Simulation summary

MACE-MPA-0 (machine-learned potential) predicts that Co3Ir3MoTa (space group Amm2, #38) (-1.5% biaxial strain in the (010) plane) has a volume of 13.3 Å³ per atom. r2SCAN meta-GGA gives GaBaLi3Te4 (space group P-43m, #215) a volume of 33.5 Å³ per atom. DFT (PBEsol) predicts that Ti2Co3PtSi2 (space group Pm, #6) has a volume of 12.6 Å³ per atom. Tersoff (force field) predicts that ordered Ge0.75Si0.25 (space group P3m1, #156) (-3% biaxial strain in the (0001) plane) has a volume of 20.9 Å³ per atom. In the lab, MgH2 (P42/mnm) shows a volume of 10.27 Å³/atom (diffraction). DFT-LDA gives alpha-MgH2 (space group P42/mnm) a volume of 9.7 Å³ per atom. DFT-LDA predicts that PbSnO2 (space group P4/nmm, #129) has a volume of 18.3 Å³ per atom. PET-OMAD-S (machine-learned potential) predicts that ordered Sc0.5Al0.5N (space group P-3m1, #164) (-0.75% biaxial strain in the (0001) plane) has a volume of 9.6 Å³ per atom. r2SCAN meta-GGA gives CuMo (space group R-3m, #166) a volume of 13.9 Å³ per atom. DFT (PBE) predicts that ordered In0.75Ga0.25 (space group Cmmm, #65) has a volume of 25.4 Å³ per atom. Experimentally, unstrained Ca4Sb2O (I4/mmm) has a volume of 25.53 Å³/atom (diffraction). CHGNet 0.3.0 (machine-learned potential) predicts that anti-Ruddlesden-Popper Ca4Sb2O (space group I4/mmm, #139) (-0.8% biaxial strain in the (001) plane) has a volume of 25.5 Å³ per atom. DFT (PBE) predicts that Al6AgNi (space group P-6m2, #187) has a volume of 16.6 Å³ per atom. SevenNet-0 (machine-learned potential) predicts that NbZrPb2O6 (space group R3m, #160) has a volume of 14.6 Å³ per atom. MACE-MPA-0 (machine-learned potential) gives RuHfSr2O6 (space group C2/m, #12) (+1.5% biaxial strain in the (001) plane) a volume of 13.5 Å³ per atom. r2SCAN meta-GGA predicts that Al6CuRh (space group P-6m2, #187) (at 2.5 GPa) has a volume of 14.9 Å³ per atom. DFT (PBE) predicts that OsPAs (space group Pmn21) (at 2 GPa) has a volume of 16.0 Å³ per atom. As measured, GaMn3C (Pm-3m) has a volume of 11.83 Å³/atom (diffraction). DFT (PBEsol) predicts that antiperovskite GaMn3C (space group Pm-3m, #221) (spins alternating (111) planes) has a volume of 10.7 Å³ per atom. r2SCAN meta-GGA predicts that V2Nb3Ta2C7 (space group R3m) (-1% uniaxial strain along [0001]) has a volume of 10.5 Å³ per atom. As measured, CdS (F-43m) has a volume of 24.81 Å³/atom (diffraction). PET-OMat-S (machine-learned potential) predicts that cubic cadmium(II) sulfide (space group F-43m, #216) has a volume of 26.1 Å³ per atom. DFT (PBE) gives NiPtCoFe (space group Pmmm, #47) (at 3 GPa) a volume of 12.3 Å³ per atom. WC gives Zr2HfN3 (space group P2_1/m, #11) a volume of 11.8 Å³ per atom. PET-OMat-S (machine-learned potential) predicts that titanium monosilicide (space group Cmmm, #65) (at 5 GPa) has a volume of 14.1 Å³ per atom. rSCAN gives Mo2WTa2 (space group Fmmm, #69) (+3% biaxial strain in the (001) plane) a volume of 17.0 Å³ per atom. DFT (PBEsol) gives ordered Sn0.25Ge0.5625Si0.1875 (space group P3m1, #156) a volume of 25.0 Å³ per atom. MACE-MPA-0+D3(BJ) (machine-learned potential) predicts that SnCsI2Br (space group P4/mmm, #123) has a volume of 44.6 Å³ per atom. DFT (PBE) predicts that ordered Si0.5Ge0.5 (space group R3, #146) has a volume of 19.8 Å³ per atom. Experiment gives LaAlO3 (Pm-3m) a volume of 11.11 Å³/atom (diffraction). MACE-MPA-0 (machine-learned potential) gives cubic lanthanum aluminum oxide a volume of 11.1 Å³ per atom. DFT-LDA gives NbMoS4 (space group P-6m2, #187) a volume of 17.5 Å³ per atom. DFT (PBEsol) gives TlPt5Si (space group P4/mmm, #123) (+1.5% biaxial strain in the (001) plane) a volume of 16.2 Å³ per atom. DFT (PBEsol) gives ordered AlP0.5Sb0.5 (space group P3m1, #156) a volume of 24.5 Å³ per atom. PET-OMAD-S (machine-learned potential) predicts that YSc2InN4 (space group Pmm2) (-2% biaxial strain in the (001) plane) has a volume of 12.0 Å³ per atom. vdW-DF-cx gives SnPbS2 (space group C2/m, #12) a volume of 25.5 Å³ per atom. MACE-MPA-0 (machine-learned potential) gives MnGe3S2Se2 (space group Imm2, #44) (+3% biaxial strain in the (001) plane) a volume of 21.8 Å³ per atom.